Computed values

Ti3Mn3InSb (Amm2) | PET-OMat-S (machine-learned potential) | atomic volume 16.6 Å³/atom
MgHgO2 (P3m1) | PBEsol | atomic volume 14.4 Å³/atom
ZrMo2NbN4 (Cmmm) | PBEsol | atomic volume 10.4 Å³/atom
K5SeCl3 (P-62m) | LDA | atomic volume 39.8 Å³/atom
MnZnS2 (Cm), -0.75% biaxial strain in the (010) plane | PBEsol | atomic volume 19.4 Å³/atom
Mo2Fe (Fmmm), +3% uniaxial strain parallel to [001] | PET-OMat-S (machine-learned potential) | atomic volume 14.6 Å³/atom
Sr2TiNbO6 (I4/m), (001) biaxial strain, ε = -1.5% | MACE-MPA-0 (machine-learned potential) | atomic volume 12.7 Å³/atom
Li2CS3 (P6_3/mcm) | AM05 | atomic volume 16.1 Å³/atom
Co2PdPtCu4 (P4mm), pressurized to 5 GPa | CHGNet 0.3.0 (machine-learned potential) | atomic volume 12.3 Å³/atom
ordered InP0.5Sb0.5 (P-4m2) | PET-MAD-S 1.6 (machine-learned potential) | atomic volume 30.1 Å³/atom
Pt3Ni3Pb2 (P-4m2) | PBEsol | atomic volume 15.2 Å³/atom
rock-salt NaBr (Fm-3m), -1.2% biaxial strain in the (001) plane | PBE | atomic volume 26.8 Å³/atom [lab value: unstrained NaBr (Fm-3m): volume 26.65 Å³/atom (305 K, diffraction)]